PET-OMAD-S (machine-learned potential) predicts that NiSi2 (space group Fm-3m) has an atomic volume of 13 A^3/atom. Experimentally, it has a volume of 13.17 Å³/atom (diffraction).
r2SCAN gives Pt2Si (space group I4/mmm) (at 5 GPa) an atomic volume of 15 A^3/atom. Measurements on Pt2Si (I4/mmm) at ambient pressure find a volume of 15.49 Å³/atom (diffraction).
PBE predicts that PrNi2Bi2 (space group P4/nmm) has an atomic volume of 22 A^3/atom.
r2SCAN gives SiGe (space group P6_3/mmc) (remark: doubtful) a DOS near EF (about ±0.2 eV) of 0.315 states/eV per atom.
PBE+U predicts that Gd2VC4 (space group Ibam) has a maximum site-projected spin moment of 6.870 μ_B.
PBEsol+D3(BJ) gives Ga3AlSb4 (space group Cm) (-1.2% biaxial strain in the (001) plane) a theoretical minimum direct energy gap of 0.382 eV.
rev-vdW-DF2 gives GeGa2Te4 (space group R-3m) (+0.8% biaxial strain in the (0001) plane) an ε⊥ (normal to the (0001) plane) of -0.952 %.
LDA predicts that Mn3IrAl3Sn (space group P-6m2) (remark: doubtful: it includes the strain energy of another functional's geometry) has a formation energy from the elements of 0.0 eV/atom.